Computed values

AlCTi₃ in No. 221 by GGA-PBE → shear modulus G 102 GPa, Young modulus 250 GPa; vs measured: shear modulus = 83.4 GPa (powder), Young's modulus = 208.9 GPa (powder)
Ac3Pd4Bi in Pmmm by r²SCAN → magnetic moment per atom 0.0 μB/atom
As₃P₂Ta₄Ti in No. 194 by r²SCAN → enthalpy of formation -0.9 eV atom⁻¹
BaFe₂O₆Sb in No. 11 by r²SCAN → V/N 15 A^3/atom
Au₉Dy₄In₃ in No. 221, without spin polarization by GGA-PBE → V/N 21 A^3/atom
EuNiGa4 in Cmcm by r²SCAN → V/N 18 A^3/atom
BiHSr₂ in No. 123 by r²SCAN → magnetic moment per atom 0.0 μB/atom
CaCrLaO₄ in No. 39 by r²SCAN → largest site-resolved magnetic moment 2.27 μB, J_s 0.00 T, energy change from FM to the most stable non-FM ordering -105 meV per magnetic atom